Crystal	Space group	Case	Theory	Remark	Result	measured
Y4ZnP4O	P-43m	Cl substituting for O, 1 in 4	PBEsol	-	a 5.884 Å; avg. dopant–NN distance (4 neighbors) 2.506 Å; change in cell volume per atom 2.047 %	-
Li2HfF6	P-31m	(10-10) surface, 4.3 Å film	r²SCAN	-	calculated E_gap 8.30 eV	-
MgZn	Pmmn	-	PET-OMat-S (machine-learned potential)	-	formation energy from the elements -0.01 eV/atom	MgZn (phase not stated): formation enthalpy = -17.6 kJ/mol, or -0.0912 eV/atom
GeSi2O6	C2	Ga-on-Si substitution (GaSi), 1-in-8 replacement	vdW-DF2	doubtful: it includes the strain energy of another functional's geometry	substitutional energy 5.20 eV	-
Cu2NiSn	Pmn21	-	MACE-MPA-0 (machine-learned potential)	-	K0 126 GPa	-
D019 Fe3Ga	P63/mmc	(0001)-oriented surface, 8.2 Å thick	PW91	doubtful: it includes the strain energy of another functional's geometry	E_surf 1.74 J m-2	-
Ga3AlAs4	Cm	(010)-oriented surface, 6.1 Å thick	SCAN	-	IP 5.59 eV	-
KLaTi2O6	I-42m	(100)-oriented surface, 8.2 Å thick	PBE	-	electron affinity (EA) 3.73 eV	-
LaYGeI2	R3m	-	MACE-MPA-0+D3(BJ) (machine-learned potential)	-	formation energy from the elements -1.47 eV/atom	-
Li2ZrMoO6	R3	-	revTPSS	doubtful: it includes the strain energy of another functional's geometry	formation energy from the elements -2.42 eV/atom	-
WMoS2Se2	Pm	freestanding sheet, 1-layer	LDA	doubtful	directionally averaged hole effective mass (harmonic mean) 0.523 m0	-
In2GaAlP4	P3m1	(11-20)-oriented surface, 8.1 Å thick	PBE	-	nearest-neighbor distance averaged over all atoms 2.418 Å; slab thickness between the outermost nuclei 6.856 Å; minimum atomic pair distance r_min 2.308 Å	-
body-centered cubic Sn	-	-	r²SCAN	doubtful	DOS within ~0.4 eV of EF 0.513 states/eV per atom	-
rock-salt ZrN	Fm-3m	-	PBEsol	-	K0 271 GPa	bulk modulus = 216 GPa (single crystal, from measured single-crystal elastic constants)
WTiO4	I-4m2	-	LDA	doubtful: it includes the strain energy of another functional's geometry	formation energy from the elements -2.77 eV/atom	-
SnZnSe2	R3m	-	LDA	-	min. optical phonon freq. at Γ (imag. as negative) 37.69 cm^-1	-
HgMg2SeTe2	Imm2	(100) surface, 9.0 Å film	HSE06@PBE	-	calculated E_gap 2.24 eV	-
TaGe2	P6222	(0001) surface, 9.1 Å film	rSCAN	-	DOS within ~0.2 eV of EF 0.578 states/eV per atom	-
Mg2Cu3Ag	R-3m	-	WC	-	cell volume per atom 15.2 A^3/atom	-
Sc5InN6	P-3m1	-	WC	doubtful: it includes the strain energy of another functional's geometry	formation energy from the elements -1.72 eV/atom	-
MoSi4C5	P3m1	-	LDA	doubtful: the average over energy may be far from the value at the Fermi level itself, and can even change the other way	DOS within ~0.4 eV of EF 0.218 states/eV per atom	-
In4GaAs2Sb3	R3m	-	MACE-MPA-0 (machine-learned potential)	-	formation energy from the elements -0.16 eV/atom	-
CdZnSn2O6	R3	-	PBEsol	-	a 5.406 Å; lattice parameter c 14.39 Å	-
ScAlO3	R32	neutral Al-site vacancy (VAl), 40-atom supercell	r²SCAN	-	M_tot per cell 3 μB; largest on-site spin moment 0.591 μB	-